DFT results

| Compound | Symmetry | System | Theory | Remark | Result | experiment |
|---|---|---|---|---|---|---|
| monoclinic AlGa4N6Y | Cm | - | PBEsol | - | computed direct gap E_g,dir 2.250 eV | - |
| SnSi5C6 | Cm | - | HSE06@PBE | - | computed direct gap E_g,dir 2.101 eV | - |
| monoclinic ordered W0.75Mo0.25O3 | Cm | +2.4% [100] uniaxial strain, lateral dimensions fixed | r2SCAN | doubtful | orientationally averaged effective hole mass (harmonic average) 1.776 m_0; ΔE vs. the undeformed cell 5.551 meV per atom | - |
| monoclinic HfPtS4 | P2/m | - | rVV10 | - | softest optical mode frequency at q = 0 (negative if unstable) -69.35 1/cm | - |
| rhombohedral KNO3 | R3m | uniaxial strain ε = +3% along [1-100] | PBE | - | volume 16.7 Å3/atom | unstrained KNO3 (R3m): volume = 15.53 Å³/atom (298 K, diffraction) |
| HfTi3 | P4/mmm | - | r2SCAN | - | DOS near E_F (about ±0.2 eV) 1.606 states/eV per atom | - |
| orthorhombic NbO6Pb2Ti | Amm2 | - | PBEsol | - | formation energy from the elements -2.22 eV per atom | - |
| Ni4GeSi3 | R3 | - | PET-OMat-S (machine-learned potential) | - | elastic stiffness c44 25.14 GPa | - |